Simulation summary

VO (P4/nmm), +2.25% [100]/[001] shear strain by r2SCAN (remark: without LO-TO splitting) => highest zone-center phonon frequency 501 cm-1
Ca2Mg2Si3Ge3 (Pm) by PBEsol => highest zone-centre vibration of the computed cell 388.0 cm⁻¹, energy of mixing from CaMgSi3 and CaMgGe3 in the Pmn21 structure -27.85 meV/atom
RuPdP (F-43m) by SOGGA (remark: without LO-TO splitting) => highest zone-center phonon frequency 344 cm-1
hcp Co (P63/mmc), +1.5% shear strain between [1-100] and [0001] by HSE06 (remark: doubtful: it relaxed to a cell whose proportions differ from the given one's by over 8%) => calculated band gap 0.00 eV; vs experiment: unstrained Co (P63/mmc): band gap = 0 eV (a metal, no gap)
Sr2Ge (Fm-3m), -0.5% uniaxial strain parallel to [111] by HSE06 => calculated band gap 0.76 eV
L10 MnPd (P4/mmm), +3% uniaxial strain along [001] by PET-OMat-S (machine-learned potential) (remark: doubtful: it relaxed to a cell whose proportions differ from the given one's by over 8%) => volume 15.2 Å³/atom; vs experiment: unstrained MnPd (P4/mmm): volume = 14.84 Å³/atom (diffraction)
Cd2SeTe (Pmc21) by HSE06 => calculated band gap 1.53 eV
Cu2Ga2SeTe3 (C2), (001) in-plane biaxial strain of -1.2% by r2SCAN => energy relative to the unstrained cell 2.253 meV/atom, mean in-plane stress, positive in tension -1.180 GPa
SrPt2GeAl (I-4m2) by HSE06 => lowest optical phonon at the zone centre (negative if imaginary) 91.92 cm⁻¹
Ag2CdZn3Al2S8 (P1) by HSE06 => calculated band gap 3.11 eV
Ti6PtSn (Pm-3) by PET-MAD-S 1.6 (machine-learned potential) => formation energy -0.48 eV/atom
CoCuAl4 (R-3m), cell parameters taken from PtCuAl4 by PBEsol => resistivity times mean free path, ρλ (along c) 11.82 10⁻¹⁶ Ω m²
InAl3P2As2 (R3m) by r2SCAN+D3(BJ)-ATM => mean electronic relative permittivity 8.297, long-wavelength refractive index (mean over directions) 2.880, birefringence (extraordinary less ordinary index) 0.025
CrN (P-62m) by r2SCAN => net magnetic moment 0.62 μB/atom
SrPtWO6 (P312) by vdW-DF-C09 (remark: doubtful) => mean electron effective mass 2.40 m_e
CdO (Pm-3m) by RPA@r2SCAN => formation energy -0.84 eV/atom; vs experiment: CdO (monteponite, Fm-3m): formation enthalpy = -256.1 kJ/mol, or -1.3269 eV/atom (298 K)
Na2AcYTeS3 (Pm) by rVV10 (remark: doubtful: it includes the strain energy of another functional's geometry) => formation energy -1.80 eV/atom
ZrTiIr6 (P4/mmm) by PET-MAD-S 1.6 (machine-learned potential) (remark: without LO-TO splitting) => highest zone-center phonon frequency 236 cm-1
Ca2PdO4 (Cmmm) by WC => formation energy -2.13 eV/atom
KScO2 (P4/nmm) by LDA => formation energy -3.03 eV/atom
Sr2As2O2TeSe2 (C2/m) by r2SCAN+D3(BJ) => hole mass (harmonic mean over directions) 0.264 m_e
ZrPtPdZn (Imm2), cell parameters taken from ZrPtNiZn by HSE06 => lowest optical phonon at the zone centre (negative if imaginary) 105.4 cm⁻¹
CsAuH3 (I4/mmm) by r2SCAN => formation energy -0.26 eV/atom
NbNiGe (P63mc), cell parameters taken from ZrNiGe by PBEsol => density of states within about 0.2 eV of the Fermi level 0.765 states/eV per atom, Drude plasma energy (mean over directions) 2.226 eV, Drude plasma energy (in the basal plane) 1.226 eV, Drude plasma energy (along c) 3.443 eV, resistivity times mean free path, ρλ (mean over directions) 22.32 10⁻¹⁶ Ω m², resistivity times mean free path, ρλ (in the basal plane) 71.12 10⁻¹⁶ Ω m²
MnNi2Pt9 (P-3m1) by HSE06 (remark: doubtful) => energy of mixing from MnPt3 and NiPt3 in the Pm-3m structure 8.697 meV/atom
Al2BNP2 (Cm) by PET-MAD-S 1.6 (machine-learned potential) => formation energy -0.65 eV/atom
Sn2Si3C4Ge (R3m), at 6 GPa by MS-PBEl => volume 14.0 Å³/atom
MgCN2 (Pnma) by rMS-RPBEl => volume 11.0 Å³/atom
HfPt2S6 (C2/m) by r2SCAN+rVV10 => formation energy -0.92 eV/atom
Ti2PtNiGe2 (R3m) by PBEsol => mean electron effective mass 2.34 m_e
HfCu2 (P6/mmm), (0001) in-plane biaxial strain of +1.5% by r2SCAN => strain normal to the (0001) plane -1.588 %
NaInS2 (P-3m1) by PBEsol (remark: without LO-TO splitting) => highest zone-center phonon frequency 284 cm-1; vs experiment: NaInS2 (rhombohedral layered, R-3m): highest zone-centre phonon = 293 cm⁻¹ (film, 300 K, Raman)